{"compound": "tetragonal Cu8Al (100) surface", "space_group": "#139", "system": "7.6 Å thin film", "method": "TM", "theoretical band gap [eV]": 0.00}
{"compound": "hexagonal Hf4C2AsTe (11-20) surface", "space_group": "#187", "system": "6.9 Å thin film", "method": "HSE12s", "theoretical band gap [eV]": 0.00}
{"compound": "orthorhombic Mg2CrFeAl2O8", "space_group": "#44", "method": "optB88-vdW", "remark": "not the ground state", "theoretical band gap [eV]": 0.00}
{"compound": "ZrTi3S4Se4", "system": "sheet", "method": "HSE03", "theoretical band gap [eV]": 0.16}
{"compound": "triclinic Ba2PbCaSe3S", "space_group": "#1", "method": "DFT (r2SCAN)", "theoretical band gap [eV]": 2.34}
{"compound": "tetragonal Zn2OSe (110) surface", "space_group": "#122", "system": "5.4 Å thin film", "method": "DFT (r2SCAN)", "theoretical band gap [eV]": 1.95}
{"compound": "orthorhombic SrZnSb2 (010) surface", "space_group": "#62", "system": "10.9 Å thin film", "method": "hybrid DFT (HSE06)", "theoretical band gap [eV]": 0.00}
{"compound": "monoclinic HfPt3S8", "space_group": "#12", "system": "two-dimensional crystal, 1L", "method": "DFT (r2SCAN)", "theoretical band gap [eV]": 1.34}
{"compound": "trigonal Fe2CoNi3 (11-20) surface", "space_group": "#164", "system": "7.4 Å thin film", "method": "hybrid DFT (HSE06)", "theoretical band gap [eV]": 0.00}
{"compound": "BeZnTe2", "space_group": "P3m1", "method": "DFT-PBEsol", "theoretical band gap [eV]": 1.65}
{"compound": "Pt4AgCu5", "space_group": "P4/mmm", "system": "(101) surface, 10.8 Å film", "method": "DFT-PBEsol", "theoretical band gap [eV]": 0.00}
{"compound": "Cs2Al2P2S", "space_group": "C2/m", "system": "(110) surface, 11.2 Å film", "method": "HISS+SOC", "theoretical band gap [eV]": 2.95}
{"compound": "monoclinic Cs2NH5 (010) surface", "space_group": "#8", "system": "4.4 Å thin film", "method": "hybrid DFT (HSE06)", "theoretical band gap [eV]": 3.21}
{"compound": "SnO2", "space_group": "Pnma", "expt.": "SnO2 (phase not stated): band gap = 3.6 eV (bulk, approximate)", "method": "sX-LDA", "theoretical band gap [eV]": 2.46}
{"compound": "Sc4GeS3", "system": "slab cut parallel to the (100) plane, thickness ≈ 8 Å", "method": "HSE12", "theoretical band gap [eV]": 0.00}
{"compound": "rhombohedral Rb2HfCl6", "space_group": "#148", "method": "hybrid DFT (HSE06)", "theoretical band gap [eV]": 5.44}
{"compound": "CsRb3Li2Sb2", "space_group": "Pm", "method": "hybrid DFT (HSE06)", "theoretical band gap [eV]": 1.35}
{"compound": "tetragonal HfZr4Zn5 (110) surface", "space_group": "#123", "system": "4.6 Å thin film", "method": "hybrid DFT (HSE06)", "theoretical band gap [eV]": 0.00}
{"compound": "trigonal V6CuP", "space_group": "#143", "method": "DFT-PBEsol", "theoretical band gap [eV]": 0.00}
{"compound": "rhombohedral YZrN2", "space_group": "#166", "method": "hybrid DFT (HSE06)", "theoretical band gap [eV]": 0.00}
{"compound": "AgIn5Se8", "space_group": "P-42m", "expt.": "band gap = 1.1 eV (polycrystal, UV-vis absorption edge)", "method": "GW (G0W0@PBEsol)", "theoretical band gap [eV]": 0.89}
{"compound": "NbTi2Se6", "space_group": "C2/m", "method": "rVV10", "theoretical band gap [eV]": 0.00}
{"compound": "θ-CuGa2", "space_group": "#123", "method": "hybrid DFT (HSE06)", "theoretical band gap [eV]": 0.00}
{"compound": "MgHgI2", "system": "slab cut parallel to the (11-20) plane, film thickness ~8 Å, plane indexed on the ordered lattice, Cl replacing the outermost I atoms", "method": "HSE06+D3(BJ)", "theoretical band gap [eV]": 2.62}
{"compound": "trigonal B3P2As (11-20) surface", "space_group": "#156", "system": "4.9 Å thin film", "method": "hybrid DFT (HSE06)", "theoretical band gap [eV]": 0.00}
{"compound": "tetragonal Nb4Mn5Al (110) surface", "space_group": "#123", "system": "8.6 Å thin film", "method": "BEEF-vdW", "theoretical band gap [eV]": 0.00}
{"compound": "orthorhombic La7Bi3N2 (100) surface", "space_group": "#65", "system": "7.7 Å thin film", "method": "hybrid DFT (HSE06)", "theoretical band gap [eV]": 0.00}
{"compound": "orthorhombic LuScS2Br2", "space_group": "#25", "system": "two-dimensional crystal, 2L", "method": "HSE06+D3(BJ)", "theoretical band gap [eV]": 3.27}
{"compound": "tetragonal BaZn3Ga (100) surface", "space_group": "#107", "system": "6.7 Å thin film", "method": "DFT (r2SCAN)", "theoretical band gap [eV]": 0.00}
{"compound": "cubic MgTiAuAg (110) surface", "space_group": "#216", "system": "11.4 Å thin film", "method": "hybrid DFT (HSE06)", "theoretical band gap [eV]": 0.00}
{"compound": "orthorhombic Sc2Ru3Al (100) surface", "space_group": "#65", "system": "10.8 Å thin film", "method": "WC", "theoretical band gap [eV]": 0.00}
{"compound": "orthorhombic LaIrAuAl5", "space_group": "#44", "method": "BLYP", "theoretical band gap [eV]": 0.00}